Simulation summary

Formula  Symmetry  Case  expt.  Theory  Calculated band-gap energy [eV]
AuCu5  -  (001) film, about 13 Å thick ({111} on the underlying cubic axes), with Zn for the outermost Cu  -  DFT (PBE)  0.00
paraguanajuatite (bismuth selenide)  -  freestanding sheet, 3 layers  Bi2Se3 (tetradymite-type layered, R-3m): optical gap = 0.63 eV (few layers, film, 3 layers, optical absorption)  r²SCAN+rVV10  0.59
VP  -  (10-10) film, about 8 Å thick, with As for the outermost P  -  WC  0.00
cobalt chloride  P-3m1  -  CoCl2 (R-3m): optical gap = 3.35 eV (single crystal, charge-transfer absorption edge)  revPBE  0.46